DFT results

crystal & symmetry & case & method & result & experiment \\
\hline
Hf2N & P42/mnm, tetragonal & +0.75% equibiaxial strain in (001) & DFT-PBEsol & a 5.327 Å; lattice constant c 3.209 Å; volumetric mass density 13.53 g cm⁻³; mean nearest-neighbour distance 2.223 Å; shortest Hf–neighbor distance in the first coordination shell 2.223 Å; maximum first-shell bond length around hafnium 2.228 Å & - \\
TiCoNiSi6 & P3m1, trigonal & under 2.5 GPa pressure & DFT-PBE & a 3.670 Å; lattice constant c 10.80 Å; volumetric mass density 4.403 g cm⁻³; mean nearest-neighbour distance 2.325 Å; shortest Ti–neighbor distance in the first coordination shell 2.593 Å; maximum first-shell bond length around titanium 2.827 Å & - \\
Mg2ZnO3 & Pmmm & - & DFT-PBEsol & a 2.996 Å; b-axis lattice constant 4.229 Å; lattice constant c 8.978 Å; volumetric mass density 4.729 g cm⁻³; mean nearest-neighbour distance 2.108 Å; shortest O–neighbor distance in the first coordination shell 2.090 Å & - \\
cubic Na3PSe4 & I-43m, cubic & - & DFT-PBEsol & a 7.237 Å; volumetric mass density 3.644 g cm⁻³; mean nearest-neighbour distance 2.504 Å & a = 7.309 Å (powder) \\
TbNi2Sn3 & Pbcm, orthorhombic & - & DFT-PBE & a 13.18 Å; b-axis lattice constant 6.139 Å; lattice constant c 5.985 Å & - \\
L10 NiFe & P4/mmm & +1.5% uniaxial strain along [001] & DFT-PBE & a 2.504 Å; lattice constant c 3.627 Å; volumetric mass density 8.366 g cm⁻³; mean nearest-neighbour distance 2.504 Å; shortest Fe–neighbor distance in the first coordination shell 2.504 Å; maximum first-shell bond length around iron 2.534 Å & unstrained NiFe (tetrataenite, P4/mmm): a = 2.533, c = 3.582 Å (X-ray diffraction), density = 8.28 g/cm³ \\
GeSnBr2I2 & R3m & +2.4% uniaxial strain along [1-100] & rev-vdW-DF2 & a 4.325 Å; lattice constant c 39.59 Å; volumetric mass density 4.771 g cm⁻³; mean nearest-neighbour distance 2.987 Å; shortest I–neighbor distance in the first coordination shell 3.010 Å; maximum first-shell bond length around iodine 3.176 Å & - \\
Co3TeO6 & P-1, triclinic & - & PBE+U & a 6.124 Å; b-axis lattice constant 6.129 Å; lattice constant c 6.150 Å & - \\